When trigonal BaPdBiO6 (barium palladium bismuth oxide) (space group P312) is calculated with LDA, the formation energy is -1.5 eV/atom.
When orthorhombic Ti2W3C5 (titanium tungsten carbide) (space group Amm2) is calculated with r2SCAN, the formation energy is -0.2 eV/atom.
When rhombohedral Ga2O3 (gallium oxide) (space group R3m) is calculated with HSE06 (remark: doubtful: it includes the strain energy of another functional's geometry), the formation energy is -1.9 eV/atom. Measurements on Ga2O3 (C2/m) find a formation enthalpy of -1080 kJ/mol (298 K).
We ran r2SCAN on rhombohedral Zr2InC (zirconium indium carbide) (space group R3m) and found that its formation energy is -0.8 eV/atom.
When triclinic intermetallic V10NiPt (space group P-1) is calculated with HSE06, the formation energy is -0.2 eV/atom.
When Ca2InO3Cl (space group P4/nmm) is calculated with r2SCAN, the formation energy is -2.5 eV/atom.
When monoclinic HfTiNb2Se8 (hafnium titanium niobium selenide) (space group C2/m) is calculated with r2SCAN (remark: doubtful: it includes the strain energy of another functional's geometry), the formation energy is -1.2 eV/atom.
When orthorhombic MgZn4SeTe4 (space group Imm2) is calculated with r2SCAN, the formation energy is -0.7 eV/atom.
When Sr6S5 (space group C2/m) is calculated with N12, the formation energy is -1.7 eV/atom.
We ran r2SCAN+SOC on monoclinic InAuAs2 (indium gold arsenide) (space group P2/m) and found that its formation energy is -0.1 eV/atom.
When PtCu3 (space group R-3m) is calculated with SOGGA, the formation energy is -0.1 eV/atom. Experimentally, PtCu3 (Pm-3m) has a formation enthalpy of -43.2 kJ/mol, or -0.112 eV per atom.
We ran HSE06 on trigonal Ga2AlN2P (space group P3m1) and found that its formation energy is -0.5 eV/atom.
We ran PBEsol on CoGaS (space group Pmn21) and found that its formation energy is -0.4 eV/atom.
We ran OFR2 on orthorhombic La2NiSb (lanthanum nickel antimonide) (space group Amm2) and found that its formation energy is -0.7 eV/atom.
We ran LDA+SOC on monoclinic Ag2ZnSnS3Se (space group Cm) (remark: doubtful: it includes the strain energy of another functional's geometry) and found that its formation energy is -0.4 eV/atom.
We ran PET-OMat-S (machine-learned potential) on Ti2FeB6 (space group R-3m) and found that its formation energy is -0.7 eV/atom.